Calculated properties

Calculations on a slab cut parallel to the (100) plane of Ga₂O₃ (gallia) (t ≈ 12 Å, outermost Ga atoms replaced with In) with PBEsol yield a CBM depth below vacuum of 4.60 eV. Calculations on a potassium dopant on a rubidium site in RbCaF3 (rubidium calcium trifluoride) (Pm-3m) (substituted fraction x = 1/7) with r2SCAN yield a calculated maximum gap around the Fermi energy of 7.347 eV and a calculated occupied-unoccupied gap of 7.347 eV. When undoped RbCaF3 (Pm-3m) is measured, the band gap is 10.9 eV. With PBEsol, we obtain for Sn₂SiC (Pmn2₁, orthorhombic) a density of states within about 0.4 eV of the Fermi energy of 0.349 states/eV per atom. With PBEsol, we obtain for the ε-Cu₃Sn(100) surface (Pmmn, orthorhombic) (t_film = 8.5 Å) a γ_surf of 1.07 J m⁻². Calculations on the B27 titanium monosilicide(001) surface (t_film = 9.9 Å) with SevenNet-0 (machine-learned potential) yield a γ_surf of 1.97 J m⁻². With PBEsol, we obtain for CeFeSi (P4/nmm) a net magnetic moment μ of 0.04 Bohr magnetons per atom. With PET-OMat-S (machine-learned potential), we obtain for the Al₃NPAs(11-20) surface (P3m1, trigonal) (t_film = 3.7 Å) a γ_surf of 0.25 J m⁻². With PET-OMat-S (machine-learned potential), we obtain for GaBAl2N4 (Pm) a formation enthalpy of -0.96 eV per atom. With PBEsol, we obtain for AuGaTe2 (R3m) (remark: doubtful) a Fermi-surface average of vF of 4.455 10⁵ m/s. Calculations on the AgCuIn₄(100) surface (I422, tetragonal) (t_film = 13.8 Å) with PBE yield a work function of 3.94 eV. With HSEsol, we obtain for a two-dimensional (2D) nanosheet of WTe₂ (tungsten(IV) telluride) a calculated maximum gap around the Fermi energy of 1.529 eV and a calculated occupied-unoccupied gap of 1.529 eV. With PBEsol, we obtain for the HfTa₂NbC₄(010) surface (C2/m, monoclinic) (t_film = 6.3 Å) a density of states within about 0.2 eV of the Fermi energy of 0.427 states/eV per atom.